{"compound": "RaBe2AsP", "space_group": "Cmcm", "method": "DFT (PBEsol)", "cell volume per atom [Å^3/atom]": 19.1}
{"compound": "Y2OS2", "space_group": "Cmc21", "method": "HSE06+D3(BJ)", "cell volume per atom [Å^3/atom]": 18.7, "observed": "Y2OS2 (P21/c): volume = 19.20 Å³/atom (293 K, diffraction)"}
{"compound": "Pb3Zn2HgTe6", "space_group": "C2/m", "method": "HSEsol", "cell volume per atom [Å^3/atom]": 28.5}
{"compound": "In3Al2P4Sb", "space_group": "Imm2", "method": "r2SCAN meta-GGA", "cell volume per atom [Å^3/atom]": 25.2}
{"compound": "Ti4SnS5Se5", "space_group": "P3m1", "method": "r²SCAN+rVV10", "cell volume per atom [Å^3/atom]": 21.5}
{"compound": "MnCr2Se4", "space_group": "P-1", "system": "biaxial ε∥ = -2%, (001) plane", "method": "r2SCAN meta-GGA", "remark": "doubtful", "cell volume per atom [Å^3/atom]": 19.8}
{"compound": "MgZn2O3", "space_group": "I-4m2", "system": "biaxial ε∥ = +1%, (001) plane", "method": "r2SCAN meta-GGA", "cell volume per atom [Å^3/atom]": 11.9}
{"compound": "CsRb2At3", "space_group": "P-3m1", "system": "+1% biaxial strain in the (0001) plane", "method": "rSCAN", "cell volume per atom [Å^3/atom]": 58.0}
{"compound": "Ti2PdN", "space_group": "R3m", "method": "OFR2", "cell volume per atom [Å^3/atom]": 12.5}
{"compound": "B4P2AsSb", "space_group": "P-4m2", "method": "HISS", "cell volume per atom [Å^3/atom]": 13.3}
{"compound": "AgHg2GaS4", "space_group": "I-42m", "method": "BLYP", "cell volume per atom [Å^3/atom]": 26.3}
{"compound": "HfTiN2O", "space_group": "I4mm", "system": "biaxial ε∥ = -0.8%, (110) plane", "method": "BLYP+U", "cell volume per atom [Å^3/atom]": 16.3}
{"compound": "dilithium polonide", "space_group": "Fm-3m", "method": "r2SCAN meta-GGA", "cell volume per atom [Å^3/atom]": 25.2}
{"compound": "gamma-indium(II) selenide", "space_group": "R3m", "system": "uniaxial strain ∥ [1-100]: -2%", "method": "r²SCAN+D3(BJ)", "cell volume per atom [Å^3/atom]": 29.3}
{"compound": "MgCdSn2Bi4", "space_group": "I-4", "method": "HSE06 hybrid DFT", "cell volume per atom [Å^3/atom]": 37.8}
{"compound": "KScS2", "space_group": "P-3m1", "method": "DFT-LDA", "cell volume per atom [Å^3/atom]": 21.6, "observed": "KScS2 (R-3m): volume = 22.76 Å³/atom (292 K, diffraction)"}